DFT results

Q: What does LDA give for SbSO (space group I4/mmm, no. 139)?
A: The cell volume per atom is 17 Å^3/atom.

Task: estimate the PBEsol result for AlAgCd₂Te₄ (space group I4̄2m, no. 121).
Answer: cell volume per atom 32 Å^3/atom

Q: What does MEAM (force field) give for cubic titanium trialuminide (-0.5% uniaxial strain along [110])?
A: The cell volume per atom is 16 Å^3/atom.

Task: estimate the PBEsol result for Bi₂Mg₂Ca (space group P3̄m1, no. 164).
Answer: cell volume per atom 29 Å^3/atom
In experiments on it, the volume is 29.76 Å³/atom (diffraction).

Q: What does optPBE-vdW give for Zn₃CdSe₃Te (space group P3m1, no. 156) (-0.75% uniaxial strain along [11-20])?
A: The cell volume per atom is 27 Å^3/atom.

Task: estimate the LDA result for lonsdaleite elemental silicon (+3% biaxial strain in the (10-10) plane).
Answer: cell volume per atom 21 Å^3/atom
Experimentally, unstrained Si (Fd-3m) has a volume of 20.02 Å³/atom (diffraction).

Task: estimate the HSE06 result for BaAl₂O₄ (barium aluminum oxide) (space group I4₁/a, no. 88).
Answer: cell volume per atom 13 Å^3/atom
Experiment gives BaAl2O4 (P6322) a volume of 14.82 Å³/atom (diffraction).

Q: What does HSE06 give for TaSc₂AsO₈ (space group Cmmm, no. 65)?
A: The cell volume per atom is 11 Å^3/atom.

Q: What does PBEsol give for LaYPd2 (space group P4/mmm)?
A: The cell volume per atom is 22 Å^3/atom.

Task: estimate the HSE12 result for ordered Ta₀.₅Nb₂.₅V₂ (space group Amm2, no. 38) (remark: doubtful: it relaxed to a cell whose proportions differ from the given one's by over 8%).
Answer: cell volume per atom 16 Å^3/atom

Task: estimate the r2SCAN result for InAs (indium monoarsenide) (space group P4₂/mnm, no. 136).
Answer: cell volume per atom 30 Å^3/atom
In the lab, InAs (F-43m) shows a volume of 27.79 Å³/atom (diffraction).

Q: What does mBEEF give for Rh₃SmC (space group Pm3̄m, no. 221) (remark: doubtful: the cell isn't fully relaxed)?
A: The cell volume per atom is 15 Å^3/atom.